DFT results

## BiSb3P4Te4 in P1, triclinic
r2SCAN+D3(BJ) results
lowest ω_opt(Γ) (< 0 if imaginary): 22.93 cm^-1

## Co2Pd2Ni3 in C2/m, monoclinic
PET-OMat-S (machine-learned potential) results
cell volume per atom: 12.2 Å³/atom

## Al7P4Sb3 in R3, rhombohedral, under biaxial strain of -3% in the (11-20) plane
mBJ results
calculated band gap Eg: 1.48 eV

## Pb2Pt2SSe3 in P4mm
BEEF-vdW results
density of electronic states g(E) within roughly 0.2 eV on either side of the Fermi level: 0.437 states/eV per atom

## HfWO5 in Cm, monoclinic
DFT (r2SCAN) results
cell volume per atom: 14.2 Å³/atom

## MnCu4Hg5 in P4/mmm
rSCAN results
calculated band gap Eg: 0.00 eV

## SiSb4Te7 in P-3m1
PET-MAD-S 1.6 (machine-learned potential) results
remark: doubtful: it includes the strain energy of another functional's geometry
E_f: -0.08 eV per atom

## Ba2Cu2Cr2TeS5 in Pm, monoclinic
DFT (LDA) results
max. atomic spin moment ms: 2.782 μB

## Cs2KHS2O8 in C2/m, monoclinic
DFT-PBEsol results
lowest ω_opt(Γ) (< 0 if imaginary): -60.30 cm^-1
average ε∞: 2.467
zero-frequency electronic refractive index (directional average): 1.571

## Cu4CdHgSn2Te8 in Amm2, orthorhombic
SCAN0 results
calculated lowest direct band-gap energy E_dir: 1.072 eV

## Ba2Sc2S5 in Ima2, orthorhombic
WC results
calculated lowest direct band-gap energy E_dir: 1.399 eV

## Pd6Te5S in R32, rhombohedral
hybrid DFT (HSE06) results
calculated band gap Eg: 0.00 eV

## La4RhAg3 in Pmm2
mBEEF results
density of electronic states g(E) within roughly 0.2 eV on either side of the Fermi level: 0.787 states/eV per atom

## Mg5PbSSe5 in R3, rhombohedral
DFT-PBEsol results
Debye temperature derived from elastic moduli: 190.2 K

## FePd3Pt5 in Imm2, no spin
DFT (r2SCAN) results
cell parameter a: 3.868 Å
cell length b: 8.249 Å
cell parameter along the c axis: 8.243 Å
theoretical density: 17.05 g cm⁻³
average nearest-neighbour interatomic distance: 2.686 Å

## Ru5Rh3 in Im-3m, cubic
DFT-PBEsol results
lowest ω_opt(Γ) (< 0 if imaginary): -231.4 cm^-1

## LaLu2O4 in Cmcm, orthorhombic
SevenNet-0 (machine-learned potential) results
remark: without LO-TO splitting
highest Γ-point phonon frequency: 438 cm^-1

## KAgPtF6 in P312, trigonal, (0001) biaxial strain, ε∥ = +2%, ε⊥ = 0
DFT-PBEsol results
absorption edge at α = 10 μm⁻¹: 2.235 eV
reflectance at 589 nm: 11.98 %
589 nm refractive index: 2.053
extinction coefficient at 589 nm: 0.097
193 nm refractive index: 2.649
extinction coefficient at 193 nm: 0.165

## SnGe2S3 in P21/m, monoclinic
MACE-MPA-0 (machine-learned potential) results
remark: doubtful: it includes the strain energy of another functional's geometry
E_f: -0.28 eV per atom

## PtCu4Ni2 in P-1, triclinic
hybrid DFT (HSE06) results
E_f: 0.00 eV per atom

## orthorhombic KAlO2, (001) biaxial strain, ε∥ = +1.6%, ε⊥ = 0
DFT-PBEsol results
static dielectric constant ε0: 9.3

## C4H6O2S2 in P-1
r2SCAN+D3(BJ) results
remark: doubtful
CBM effective mass: 3.93 m_e

## Be3N2 in P63/mmc
DFT-PBEsol results
cell volume per atom: 6.9 Å³/atom
measured: Be3N2 (Ia-3): volume 6.75 Å³/atom (diffraction)

## InGa3P2Sb2 in Cmm2, orthorhombic, P1 ordering
DFT-PBEsol results
ΔE relative to the Cmm2 configuration: 0.000 meV per atom

## Cr2B in I4/mcm, tetragonal, under 4.5 GPa
DFT (LDA) results
density of electronic states g(E) within roughly 0.2 eV on either side of the Fermi level: 0.841 states/eV per atom

## CH3F2NOS in P-1, at 0.5 GPa
B1WC results
calculated band gap Eg: 6.90 eV

## In3AlAs2Sb2 in P3m1, trigonal
MS0 results
calculated band gap Eg: 0.00 eV

## Ag4SnBi in F-43m, cubic
SevenNet-l3i5 (machine-learned potential) results
E_f: 0.05 eV per atom

## AlB2N3 in C2/m, monoclinic, under 0.5 GPa
vdW-DF results
cell volume per atom: 10.8 Å³/atom

## SrCaFeN2 in C2/m, monoclinic
DFT-PBEsol results
remark: not the ground state
E_f: -0.75 eV per atom

## H-type La2Si2O7 in P-1, -0.75% uniaxial strain along [010]
DFT (r2SCAN) results
distance from Si to its farthest first-shell neighbor: 1.668 Å
average lateral strain: 0.110 %

## tetragonal perovskite SrHfO3
DFT (LDA) results
cell volume per atom: 13.1 Å³/atom